* rutile vanadium(IV) oxide: DFT-PBEsol atomic volume 10 Å³ per atom [experiment: volume 9.77 Å³/atom (diffraction)]
* CrNiF6 (R-3), -3% biaxial strain in the (0001) plane: r2SCAN0 atomic volume 11 Å³ per atom
* Ta4IrCu3 (Pmmm, #47), uniaxial strain ∥ [010]: +1.5%: SevenNet-0 (machine-learned potential) atomic volume 15 Å³ per atom
* yttrium hexaboride (Pm-3m, #221): DFT-PBEsol atomic volume 10 Å³ per atom
* Ag2VPO6 (C2/m, #12), biaxially strained by +2% in the (100) plane: DFT-HSE06 atomic volume 13 Å³ per atom [experiment: unstrained Ag2VPO6 (C2/m): volume 12.33 Å³/atom (diffraction)]
* GaAl4AsSb4 (Imm2, #44), P = 2 GPa: PET-OMAD-S+D3(BJ) (machine-learned potential) atomic volume 26 Å³ per atom
* Ta3MoSe8 (Imm2, #44), uniaxial strain ∥ [100]: -1%: r2SCAN+D3(BJ) atomic volume 22 Å³ per atom
* CuAl2GeO6 (P-3m1, #164): rev-vdW-DF2 atomic volume 11 Å³ per atom
* TaRh (Pmma, #51): PET-MAD-S 1.6 (machine-learned potential) atomic volume 16 Å³ per atom
* MgIn2Te4 (I422), at 4 GPa: DFT-r2SCAN atomic volume 30 Å³ per atom
* Ti7Cr (I4/mmm): DFT-r2SCAN atomic volume 16 Å³ per atom
* Ti3Co2RuSi3 (Cm, #8): PET-OMat-S (machine-learned potential) atomic volume 15 Å³ per atom
* Mg6SnSiNF (F-43m), -0.8% uniaxial strain along [111]: PET-MAD-S 1.6 (machine-learned potential) atomic volume 16 Å³ per atom
* B2 IrAl (Pm-3m): SCAN+rVV10 atomic volume 13 Å³ per atom
* Si5Ge3Sn2 (Cm, #8), uniaxial strain ∥ [001]: +0.75%: DFT-r2SCAN atomic volume 23 Å³ per atom
* Cd2ZnS2Se (I4mm, #107): DFT-r2SCAN atomic volume 20 Å³ per atom
* vanadium(III) borate (R-3, #148): DFT-r2SCAN (remark: not the ground state) atomic volume 9 Å³ per atom [experiment: VBO3 (R-3c): volume 8.64 Å³/atom (diffraction)]
* monoclinic wolframite-type cupric tungstate: DFT-r2SCAN (remark: not the ground state) atomic volume 11 Å³ per atom [experiment: CuWO4 (P-1): volume 11.10 Å³/atom (diffraction)]
* CsAuSe2 (P4/mbm, #127), P = 1 GPa: DFT-HSE06 atomic volume 32 Å³ per atom
* Ga2AlAs2Sb (P3m1, #156): DFT-r2SCAN atomic volume 25 Å³ per atom
* Cd5S4Se (I4/m): PET-OMat-S (machine-learned potential) atomic volume 21 Å³ per atom
* Rb3NbCO8 (Cm, #8): DFT-PBEsol atomic volume 17 Å³ per atom
* TaNi3 (P21/m): DFT-PBEsol atomic volume 12 Å³ per atom [experiment: TaNi3 (Pmmn): volume 12.34 Å³/atom (diffraction)]
* Cu3Sn (P63/mmc, #194), biaxially strained by -2.4% in the (11-20) plane: DFT-r2SCAN atomic volume 14 Å³ per atom [experiment: unstrained Cu3Sn (Cmcm): volume 14.29 Å³/atom (293 K, diffraction)]